r²SCAN+rVV10 run on monoclinic BaZn(SeO3)2 (P21/c, #14) finished: bulk modulus = 36 GPa
r²SCAN run on cubic Ti4Rh4SnSb3 (P-43m, #215) finished: bulk modulus = 153 GPa
r²SCAN+rVV10 run on paraelectric thiourea (CH4N2S) finished: bulk modulus = 12 GPa; vs lab value: bulk modulus = 7.68 GPa (at 273 K, from ultrasonic elastic constants, on a single crystal)
r²SCAN run on monoclinic TlC4N4H2 (C2/c, #15) finished: bulk modulus = 17 GPa
PBEsol run on Hf2IrN2 (I4/mmm) finished: bulk modulus = 287 GPa
r²SCAN run on orthorhombic Er3InS6 (Cmc21, #36) finished: bulk modulus = 71 GPa
r²SCAN run on inverse spinel copper cobaltite (Imma, #74) finished: bulk modulus = 210 GPa
r²SCAN run on triclinic Pd13Sn2 (P-1, #2) finished: bulk modulus = 177 GPa
r²SCAN run on tetragonal CaMg8 (I4/mmm, #139) finished: bulk modulus = 35 GPa
r²SCAN run on BeAl2GeN4 (I-42m) finished: bulk modulus = 206 GPa
r²SCAN run on monoclinic Cr3Rh7 (C2/m, #12) finished: bulk modulus = 224 GPa
r²SCAN+U run on orthorhombic Ca2MnFeO5 (Pnma, #62) finished: bulk modulus = 134 GPa
r²SCAN run on Y2Ni2Al (Immm) finished: bulk modulus = 96 GPa
r²SCAN run on tetragonal Y5BeS4 (I4/m, #87) finished: bulk modulus = 85 GPa
r²SCAN run on tetragonal Pr2VSbO8 (I-4m2, #119) finished: bulk modulus = 122 GPa
r²SCAN+rVV10 run on tetragonal Sr4AlTi2NbO12 (I4/mmm, #139) finished: bulk modulus = 189 GPa
r²SCAN run on monoclinic SrBi2 (P21/m, #11) finished: bulk modulus = 31 GPa
r²SCAN run on orthorhombic ordered ScTe0.2Se0.8 (Immm, #71) finished: bulk modulus = 83 GPa
r²SCAN run on Ru2Ir2PtB5 (Imm2) finished: bulk modulus = 280 GPa
r²SCAN run on SmZn12 (I4/mmm) finished: bulk modulus = 94 GPa
r²SCAN+U run on triclinic Ca3CuNi4(SO4)8 (P-1, #2) finished: bulk modulus = 70 GPa
r²SCAN run on GaO (Imm2) finished: bulk modulus = 76 GPa
r²SCAN+rVV10 run on orthorhombic La4P3S (Cmmm, #65) finished: bulk modulus = 81 GPa
r²SCAN+rVV10 run on Cu4HfTe4 (I-42m) finished: bulk modulus = 60 GPa
r²SCAN+rVV10 run on monoclinic ordered In0.125Al0.875N (Cm, #8) finished: bulk modulus = 201 GPa
r²SCAN run on alpha-cerium dicarbide finished: bulk modulus = 82 GPa
r²SCAN run on tetragonal Ca2Pt7AlAs3 (I-4m2, #119) finished: bulk modulus = 146 GPa
r²SCAN run on trigonal Sc35FeSb18P18 (P3m1, #156) finished: bulk modulus = 84 GPa
r²SCAN+rVV10 run on orthorhombic LaZn3As3 (Pnma, #62) finished: bulk modulus = 73 GPa
r²SCAN run on Cu6Ge (R-3) finished: bulk modulus = 154 GPa
r²SCAN run on trigonal Sr5Ta4O15 (P-3m1, #164) finished: bulk modulus = 137 GPa
r²SCAN run on Cu10Hg3Cd2Sn5S20 (C2) finished: bulk modulus = 71 GPa